DFT results

With DFT (PBE), we obtain for ZrTi3Si4 (Pmm2) a cell length a of 3.681 Å, a lattice constant b of 7.495 Å, a c-axis length of 4.578 Å, a D_calc of 4.565 g/cm³ and an average nearest-neighbour interatomic distance of 2.620 Å.
With optB86b-vdW, we obtain for intermetallic ScCu (Pm-3m) (at the lattice parameters of ScAg) an average DOS within approximately ±0.2 eV of the Fermi level of 0.797 states/eV per atom and a mean Fermi velocity ⟨v_F⟩ of 4.304 10⁵ m/s.
As measured, Tl2TeCl6 (Fm-3m) has a = 10.11 Å (K2PtCl6 type). Calculations on Tl2TeCl6 (Fm-3m) with DFT-LDA yield a cell length a of 9.708 Å, a D_calc of 5.438 g/cm³, an average nearest-neighbour interatomic distance of 2.712 Å, a shortest center-to-vertex distance in the Te coordination polyhedron of 2.506 Å and a maximum first-shell Te–neighbour separation r_max of 2.506 Å.
With DFT (PBE), we obtain for ZrOS (P213) (remark: doubtful: it includes the strain energy of another functional's geometry) a heat of formation of -2.49 eV atom⁻¹.
Measurements on unstrained NbS2Cl2 (C2/m) find a band gap of 1.89 eV (single crystal, 298 K, indirect, optical absorption). Calculations on NbS2Cl2 (C2/m) (uniaxially strained by -2.4% along [100]) with DFT-LDA yield a theoretical energy band gap of 0.94 eV.
With DFT (PBE), we obtain for NbZr2CGe2 (I-4m2) (remark: doubtful: it includes the strain energy of another functional's geometry) a heat of formation of 0.19 eV atom⁻¹.
Calculations on magnesium cadmium gallium oxide (MgCdGa4O8) (F-43m) with rSCAN (remark: doubtful) yield a hole effective mass m_h* harmonically averaged over directions of 1.095 m_0.
Calculations on C15 CaAl2 (Fd-3m) (at 0.5 GPa) with DFT-LDA yield an average DOS within approximately ±0.2 eV of the Fermi level of 0.476 states/eV per atom.
Calculations on ordered Sn0.125Si0.875 (P3m1) with PET-MAD-S 1.6 (machine-learned potential) yield a volume of 21.8 Å^3/atom.
With rev-vdW-DF2, we obtain for PdPtTe2 (R3m) a cell length a of 4.017 Å, a c-axis length of 19.84 Å, a D_calc of 10.00 g/cm³ and an average nearest-neighbour interatomic distance of 2.639 Å.
With HSE06+D3(BJ), we obtain for tin magnesium oxide (SnMgO2) (Pm) (at 16 GPa) a theoretical energy band gap of 1.17 eV.
Calculations on barium titanium tin oxide (Ba2TiSnO6) (P4/mmm) (biaxially strained by -2.25% in the (001) plane, cell otherwise fixed) with PET-OMat-S (machine-learned potential) yield a strain energy of 16.73 meV atom⁻¹ and a half-trace of the in-plane stress tensor (compression negative) of -9.149 GPa.
Calculations on intermetallic AgCu2Sn (Amm2) (ε_biax = +2% in the (100) plane) with DFT (PBEsol) yield a volume of 15.7 Å^3/atom.
Calculations on ScCo3P2 (P6/mmm) with PET-OMat-S (machine-learned potential) yield a heat of formation of -0.75 eV atom⁻¹.
With PET-OMat-S (machine-learned potential), we obtain for ordered Ge0.9Si0.1 (I-4m2) (biaxially strained by +2.4% in the (001) plane, cell otherwise fixed) a strain energy of 11.05 meV atom⁻¹ and a half-trace of the in-plane stress tensor (compression negative) of 2.960 GPa.
With SevenNet-l3i5 (machine-learned potential), we obtain for ordered Hf0.25Zr0.75N (P4/mmm) a heat of formation of -1.74 eV atom⁻¹.
Calculations on a 2D form of MnZnPCl with DFT (r2SCAN) (remark: not the ground state; doubtful) yield an ionization potential of 4.72 eV.
When LiTaO3 (R3c) is measured, the volume is 10.57 Å³/atom (293 K, diffraction). Calculations on lithium tantalum oxide (LiTaO3) (C2/c) with MACE-MPA-0 (machine-learned potential) yield a volume of 12.5 Å^3/atom.
In experiments on BaSrTi2O6 (alloy, Pm-3m), the smallest direct gap is 3.96 eV (film, optical transmittance). Calculations on barium strontium titanium oxide (BaSrTi2O6) (P4mm) with hybrid DFT (HSE06) yield a theoretical E_g (direct) of 3.846 eV.
With WC, we obtain for ordered Hf0.25Ti0.75Si (P2_1/m) (P21/m-ordered, unlike-pair fraction 30%) an average DOS within approximately ±0.4 eV of the Fermi level of 0.396 states/eV per atom.
With DFT (PBE), we obtain for Pb2CGe (P3m1) a volume of 25.7 Å^3/atom.
With LDA+SOC, we obtain for Nb2V2CN3 (Imm2) (uniaxially strained by -3% along [001]) an average DOS within approximately ±0.2 eV of the Fermi level of 0.484 states/eV per atom.
With PET-OMAD-S (machine-learned potential), we obtain for Hg2Zn3S4Se (R3m) an elastic constant C44 of 20.77 GPa, a Poisson's ratio from the Hill-averaged bulk and shear moduli of 0.339, a longitudinal wave speed c_L in a polycrystal of 3.986 km/s, an aggregate shear-wave velocity V_S of 1.969 km/s and a Debye temperature (elastic) of 234.2 K.
Calculations on GaB3P4 (Imm2) (at 3 GPa) with rev-vdW-DF2 yield an average DOS within approximately ±0.2 eV of the Fermi level of 0.080 states/eV per atom.
With DFT (r2SCAN), we obtain for magnesium cadmium zinc sulfide (MgCdZn2S4) (P3m1) (P3m1-ordered, unlike-pair fraction 10%) a ΔE relative to the P3m1 ordered structure (20% unlike pairs) of 1.220 meV atom⁻¹.
With LDA (VWN), we obtain for tantalum tungsten telluride (TaWTe4) (P-6m2) an average DOS within approximately ±0.2 eV of the Fermi level of 0.560 states/eV per atom.
With DFT (PBE), we obtain for scandium tantalum bismuth chloride (ScTaBi2Cl2) (P2/m) an average DOS within approximately ±0.2 eV of the Fermi level of 0.508 states/eV per atom.
Calculations on ordered Mg0.5Zn0.5O (P3m1) (ε_biax = +0.5% in the (0001) plane) with rigid-ion Morse (force field) yield a strain energy of 0.267 meV atom⁻¹ and a half-trace of the in-plane stress tensor (compression negative) of 0.719 GPa.
Calculations on hafnium tantalum nitride (HfTaN) (Pm) with PET-OMat-S (machine-learned potential) yield a Voigt–Reuss–Hill shear modulus of 111.4 GPa, a Young's modulus E in the Hill approximation of 286.4 GPa, a Poisson's ratio from the Hill-averaged bulk and shear moduli of 0.286, a longitudinal wave speed c_L in a polycrystal of 5.076 km/s, an aggregate shear-wave velocity V_S of 2.779 km/s and a Debye temperature (elastic) of 379.8 K.
Calculations on Hf2TiCN2 (Pm) with PET-MAD-S 1.6 (machine-learned potential) yield a volume of 11.3 Å^3/atom.
Calculations on tin lithium silver hydride (Sn2LiAg3H4) (C2) with DFT (PBE) yield an average DOS within approximately ±0.2 eV of the Fermi level of 0.206 states/eV per atom.
With MACE-MPA-0 (machine-learned potential), we obtain for Mg7ZnO8 (Cmmm) a heat of formation of -2.66 eV atom⁻¹.